[r²SCAN] tungsten hemiboride (space group No. 140): enthalpy of formation = -0.27 eV per atom [experimental value: formation enthalpy = -65.3 kJ/mol, or -0.226 eV/atom (tetragonal C16 CuAl2-type, 298 K)]
[r²SCAN] lithium metaarsenate (space group No. 161): enthalpy of formation = -1.57 eV per atom
[r²SCAN] kusachiite (bismuth cuprate): maximum on-site magnetic moment = 0.62 μB, Js = 0.00 T, energy change from FM to the most stable non-FM ordering = -11 meV per magnetic atom [experimental value: ordered moment = 0.93 μB (for Cu, 1.5 K, neutron powder diffraction)]
[r²SCAN+DMFT at 600 K] orthorhombic nickel orthoarsenate: fraction of states at the poorer edge of the gap from a single magnetic species in dynamical mean-field theory = 0.00 %
[r²SCAN] GdNi₇O₁₂(211) slab (space group No. 204): surface energy γ = 1.52 J m-2
[r²SCAN] Ti₆C₃O₂ (space group No. 12): modulus of elasticity in shear = 137 GPa, Young's modulus of elasticity = 337 GPa
[HSE06] Zn2TiON2 (space group Cmc21): calculated bandgap = 3.37 eV
[r²SCAN] TaNiH₃ (space group No. 63): V/N = 7.1 A^3/atom
[HSE06] Cu₂AlBS₄ (space group No. 82): calculated bandgap = 3.00 eV
[r²SCAN] Hf₃WN₄ (space group No. 221): crystallographic density Dx = 14.34 g/cm³, decomposition energy ΔEd (compound minus competing phases) = 277 meV atom⁻¹, cohesive energy per atom = 7.14 eV per atom, DOS(EF) = 0.45 per eV per atom
[HSE06] Fe₁₁O₁₂ (space group No. 2): magnetic moment per atom = 0.26 μB/atom
[r²SCAN] CaPd₂As (space group No. 62): incompressibility = 102 GPa